Computed values

r²SCAN gives Sr2Bi2O2Se3 (#12) an a-axis lattice constant of 13.57 Å, a lattice parameter b of 4.101 Å and a cell parameter along the c axis of 9.579 Å.
r²SCAN gives S substituting for N (site 1 of 3) in ZrNb2N3 (P-6m2) (1 in 24) an a-axis lattice constant of 3.045 Å, a cell parameter along the c axis of 16.88 Å, a mean distance between the dopant and its 6 nearest neighbours of 2.383 Å and a per-atom volume change ΔV/V0 of 2.011 %.
r²SCAN predicts that Al at the Zn position (AlZn) (site 4 of 5) in ordered Mg0.125Hg0.25Zn0.625S (#156) (1-in-15 replacement) has an a-axis lattice constant of 3.910 Å, a cell parameter along the c axis of 26.10 Å, a mean distance between the dopant and its 4 nearest neighbours of 2.297 Å and a per-atom volume change ΔV/V0 of 0.760 %.
r²SCAN predicts that F at the O position (F_O) (next to 4 V) in V2Si2O7 (#227) (1-in-28 replacement) has an a-axis lattice constant of 9.141 Å, a mean distance between the dopant and its 4 nearest neighbours of 2.048 Å and a per-atom volume change ΔV/V0 of 0.862 %.
r²SCAN predicts that W substituting for Ti (site 2 of 2) in Ti3SnC (C2/m) (1 in 18) has an a-axis lattice constant of 8.402 Å, a lattice parameter b of 8.316 Å, a cell parameter along the c axis of 4.332 Å, a mean distance between the dopant and its 2 nearest neighbours of 2.125 Å and a per-atom volume change ΔV/V0 of -0.078 %.
r²SCAN predicts that S at the As position (SAs) (site 1 of 3) in Ga7BAs4Sb4 (#38) (1-in-8 replacement) has an a-axis lattice constant of 4.115 Å, a lattice parameter b of 8.213 Å, a cell parameter along the c axis of 23.10 Å, a mean distance between the dopant and its 4 nearest neighbours of 2.497 Å and a per-atom volume change ΔV/V0 of 0.426 %.
r²SCAN predicts that Be at the Co position (BeCo) in L12 TaCo3 (#221) (1-in-24 replacement) has an a-axis lattice constant of 3.598 Å, a mean distance between the dopant and its 12 nearest neighbours of 2.539 Å and a per-atom volume change ΔV/V0 of -0.224 %.
r²SCAN predicts that Bi at the Ru position (BiRu) in KScRu2O6 (#44) (1-in-6 replacement) has an a-axis lattice constant of 5.684 Å, a lattice parameter b of 7.701 Å, a cell parameter along the c axis of 5.480 Å, a mean distance between the dopant and its 6 nearest neighbours of 2.258 Å and a per-atom volume change ΔV/V0 of 5.629 %.
r²SCAN gives Ta substituting for V in alpha-Cu3V2O8 (P-1) (1 in 4) an a-axis lattice constant of 5.161 Å, a lattice parameter b of 5.443 Å, a cell parameter along the c axis of 6.557 Å, a mean distance between the dopant and its 4 nearest neighbours of 1.862 Å and a per-atom volume change ΔV/V0 of 2.751 %.
r²SCAN gives a 2D slab of Bi3Te4 an a-axis lattice constant of 4.567 Å and a thickness d from the bottommost to the topmost atom of 10.82 Å.
r²SCAN gives spinel FeRh2S4 an a-axis lattice constant of 9.601 Å, a theoretical density of 5.853 g/cm³, an average nearest-neighbor distance of 2.185 Å and an average distance between Fe and its 4 nearest neighbours of 2.106 Å. When it is measured, a = 9.8 Å (spinel, impure sample).
rev-vdW-DF2 gives zinc gallium selenide (#8) an a-axis lattice constant of 6.727 Å, a lattice parameter b of 3.891 Å, a cell parameter along the c axis of 12.87 Å, a theoretical density of 5.214 g/cm³, an average nearest-neighbor distance of 2.466 Å and an average distance between Se and its 3 nearest neighbours of 2.517 Å. In the lab, ZnGa2Se4 (defect chalcopyrite, I-4) shows a density of 5.21 g/cm³ (structure assignment uncertain).
r²SCAN gives Mn at the Mo position (MnMo) in WMoSn (#139) (1-in-10 replacement) an a-axis lattice constant of 3.183 Å, a cell parameter along the c axis of 21.93 Å, a mean distance between the dopant and its 13 nearest neighbours of 2.889 Å and a per-atom volume change ΔV/V0 of -1.018 %.
r²SCAN predicts that Pb at the Nb position (PbNb) (5-fold site) in BaNb4O6 (#123) (1-in-16 replacement) has an a-axis lattice constant of 4.234 Å, a cell parameter along the c axis of 8.200 Å, a mean distance between the dopant and its 5 nearest neighbours of 2.255 Å and a per-atom volume change ΔV/V0 of 1.840 %.
r²SCAN gives Sc at the Ti position (ScTi) in ordered Hf0.5Ti0.5O2 (#30) (1-in-4 replacement) an a-axis lattice constant of 5.095 Å, a lattice parameter b of 4.779 Å, a cell parameter along the c axis of 5.679 Å, a mean distance between the dopant and its 4 nearest neighbours of 2.056 Å and a per-atom volume change ΔV/V0 of 2.194 %.
r²SCAN predicts that Hg2Zn2S3Te (Pm) has an a-axis lattice constant of 7.116 Å, a lattice parameter b of 4.095 Å and a cell parameter along the c axis of 13.62 Å.
r2SCAN+rVV10 gives RhTeBr (#156) an a-axis lattice constant of 3.736 Å and a cell parameter along the c axis of 6.253 Å.
HSE06 predicts that ordered Ga0.5Al0.5P0.75As0.25 (#156) has an a-axis lattice constant of 3.896 Å, a cell parameter along the c axis of 12.82 Å, a theoretical density of 3.560 g/cm³, an average nearest-neighbor distance of 2.383 Å and a shortest interatomic distance of 2.377 Å.
r²SCAN predicts that LaNi3Cu2 (#191) has an a-axis lattice constant of 5.047 Å and a cell parameter along the c axis of 3.931 Å.
r²SCAN gives Ir at the Rh position (IrRh) in RuRhAl2 (#225) (1-in-8 replacement) an a-axis lattice constant of 5.954 Å, a mean distance between the dopant and its 8 nearest neighbours of 2.580 Å and a per-atom volume change ΔV/V0 of 0.100 %.
r²SCAN gives Pb at the In position (PbIn) (site 1 of 2) in In4GaAlAs6 (#21) (1-in-8 replacement) an a-axis lattice constant of 5.987 Å, a lattice parameter b of 18.08 Å, a cell parameter along the c axis of 5.988 Å, a mean distance between the dopant and its 4 nearest neighbours of 2.775 Å and a per-atom volume change ΔV/V0 of 1.987 %.
r²SCAN gives Al at the In position (AlIn) (site 2 of 2) in ordered In0.75Ga0.25As0.5Sb0.5 (#5) (1-in-12 replacement) an a-axis lattice constant of 13.78 Å, a lattice parameter b of 6.208 Å, a cell parameter along the c axis of 6.201 Å, a mean distance between the dopant and its 4 nearest neighbours of 2.613 Å and a per-atom volume change ΔV/V0 of -1.221 %.
r2SCAN+D3(BJ) gives As substituting for Se (site 1 of 4) in 6R-TaSe2 (R3m) (1 in 16) an a-axis lattice constant of 3.466 Å, a cell parameter along the c axis of 37.74 Å, a mean distance between the dopant and its 3 nearest neighbours of 2.560 Å and a per-atom volume change ΔV/V0 of -0.339 %.
r²SCAN gives ordered ZnSn0.5Ge0.5N2 (#82) an a-axis lattice constant of 4.652 Å and a cell parameter along the c axis of 9.175 Å.
PBEsol gives Pt at the Co position (PtCo) in RuCoCu2 (#123) (1-in-9 replacement) an a-axis lattice constant of 2.505 Å, a cell parameter along the c axis of 7.611 Å, a mean distance between the dopant and its 12 nearest neighbours of 2.583 Å and a per-atom volume change ΔV/V0 of 1.170 %.
r²SCAN predicts that Ni at the Co position (NiCo) in Ni2In-type MnCoGe (1-in-12 replacement) has an a-axis lattice constant of 4.066 Å, a cell parameter along the c axis of 5.343 Å, a mean distance between the dopant and its 11 nearest neighbours of 2.617 Å and a per-atom volume change ΔV/V0 of 0.249 %.
r²SCAN predicts that AgIn2PTe2 (I-4m2) has an a-axis lattice constant of 4.385 Å, a cell parameter along the c axis of 19.36 Å, a theoretical density of 5.566 g/cm³, an average nearest-neighbor distance of 2.685 Å and an average distance between P and its 4 nearest neighbours of 2.601 Å.
r²SCAN gives In at the Zn position (InZn) in Hf3Pd2CuZn3 (#189) (doped with 11.1% indium) an a-axis lattice constant of 7.181 Å, a cell parameter along the c axis of 3.362 Å, a mean distance between the dopant and its 4 nearest neighbours of 2.686 Å and a per-atom volume change ΔV/V0 of 1.444 %.
r²SCAN predicts that In6NP3As2 (#6) has an a-axis lattice constant of 7.139 Å, a lattice parameter b of 4.114 Å and a cell parameter along the c axis of 10.06 Å.
PBEsol predicts that DyRu3B2 (#191) has an a-axis lattice constant of 5.446 Å and a cell parameter along the c axis of 2.981 Å. When DyRu3B2 (P6/mmm) is measured, a = 5.485, c = 3.011 Å (diffraction).
r²SCAN predicts that SrRuNiSi2 (#119) has an a-axis lattice constant of 4.017 Å and a cell parameter along the c axis of 10.83 Å.
r²SCAN gives SrTcO3 (C2/m) an a-axis lattice constant of 12.62 Å, a lattice parameter b of 5.784 Å, a cell parameter along the c axis of 4.251 Å, a theoretical density of 5.162 g/cm³, an average nearest-neighbor distance of 2.012 Å and a β (conventional cell) of 104.4 deg.